First-principles data

With r²SCAN, we obtain for orthorhombic PtNi5Al6 in Cmmm, #65 a cell volume per atom of 12.2 Å³ per atom.

With r²SCAN, we obtain for tetragonal CaZn in P4/mmm, #123 a cell volume per atom of 24.4 Å³ per atom.

In experiments on unstrained Au3Mg (Cmcm), the volume is 16.92 Å³/atom (diffraction). Calculations on tetragonal Au3Mg in I4/mmm, #139 (+1% strain applied along the [001] axis) with GGA-PBEsol yield a cell volume per atom of 17.1 Å³ per atom.

Calculations on monoclinic YScCu2Te4 in P2/m, #10 with N12 yield a cell volume per atom of 25.9 Å³ per atom.

With Stillinger-Weber (force field), we obtain for tetragonal ordered Hg0.6Zn0.4S in I-4m2, #119 (+1% strain applied along the [001] axis) a cell volume per atom of 22.9 Å³ per atom.

As measured, PdSe (P42/mbc) has a volume of 19.50 Å³/atom (153 K, diffraction). With DFT-LDA, we obtain for rhombohedral palladium(II) selenide in R-3m, #166 a cell volume per atom of 18.3 Å³ per atom.

Calculations on rhombohedral AuVF6 in R-3, #148 (+1% strain applied along the [0001] axis) with r²SCAN yield a cell volume per atom of 13.7 Å³ per atom.

With DFT-LDA, we obtain for trigonal RuCo4Ni in P3m1, #156 a cell volume per atom of 10.7 Å³ per atom.

When unstrained NbRu2Al (Fm-3m) is measured, the volume is 14.43 Å³/atom (diffraction). With AM05, we obtain for tetragonal NbRu2Al in P4/mmm, #123 ((100)-plane biaxial strain: -0.5%) a cell volume per atom of 14.2 Å³ per atom.

In experiments on C38H22 (P21/c) at ambient pressure, the volume is 10.64 Å³/atom (173 K, diffraction). Calculations on monoclinic C38H22 in P21/c, #14 (at a pressure of 1 GPa) with r2SCAN+D3(BJ) yield a cell volume per atom of 9.5 Å³ per atom.

In experiments on unstrained Cu2ZnSnS4 (I-4), the volume is 20.02 Å³/atom (293 K, diffraction). Calculations on kesterite-type CZTS (-2.4% strain applied along the [110] axis) with vdW-DF2 yield a cell volume per atom of 22.7 Å³ per atom.

With GGA-PBEsol, we obtain for monoclinic ordered Nb0.5Ta1.5C in C2/m, #12 ((001)-plane biaxial strain: -1.5%) a cell volume per atom of 13.4 Å³ per atom.